HSE06@PBE gives Ca6N2PSb (space group P4/mmm, #123) a calculated smallest direct gap of 1.556 eV.
DFT (PBEsol) gives GeSi3 (space group C2/m, #12) a calculated smallest direct gap of 0.772 eV.
HSE06@PBE predicts that a freestanding sheet of La2GeBr2 (+0.8% biaxial strain in its plane) has a calculated smallest direct gap of 0.963 eV.
DFT-LDA predicts that ZrSi5N8 (space group I-4, #82) has a calculated smallest direct gap of 3.207 eV.
GW (G0W0 from PBE) gives NbKO3 (space group Amm2, #38) a calculated smallest direct gap of 4.063 eV.
HSE06@PBE gives MoIn6O12 (space group R-3, #148) a calculated smallest direct gap of 3.736 eV.
DFT (r2SCAN) gives LuPb2NbO6 (space group P4/mmm) a calculated smallest direct gap of 0.881 eV.
HSE06@PBE predicts that Zn3Cd3Se2Te4 (space group P3m1, #156) (+1% uniaxial strain along [1-100]) has a calculated smallest direct gap of 0.828 eV.
HSE06@PBE predicts that Zn3As2O8 (space group C2/c, #15) (on the lattice of Zn3P2O8) has a calculated smallest direct gap of 4.172 eV.
HSE06@PBE predicts that Zr2PbSrO6 (space group Pmm2, #25) (-1.2% uniaxial strain along [010]) (remark: doubtful: the step to a band edge, which was taken from another method's bands, may not hold here) has a calculated smallest direct gap of 4.967 eV.
HSE06@PBE predicts that PbSi5C6 (space group P3m1) has a calculated smallest direct gap of 1.737 eV.
DFT (PBEsol) gives K2TeO3 (space group P-3) a calculated smallest direct gap of 3.691 eV.
r2SCAN+rVV10 gives wurtzite AlP a calculated smallest direct gap of 2.910 eV. As measured, AlP (zincblende, F-43m) has a smallest direct gap of 3.62 eV (298 K).
hybrid DFT (HSE06) predicts that In3ScN4 (space group P3m1, #156) (-1.6% biaxial strain in the (0001) plane) has a calculated smallest direct gap of 1.603 eV.
PBE0@PBE gives NbYO4 (space group P2/c, #13) (+2.4% biaxial strain in the (001) plane) a calculated smallest direct gap of 6.490 eV. Experimentally, unstrained NbYO4 (C2/c) has an optical gap of 4.4 eV (luminescence excitation spectrum).
revTPSS gives gamma-CuI (space group F-43m) a calculated smallest direct gap of 1.374 eV. As measured, it has a band gap of 2.95 eV.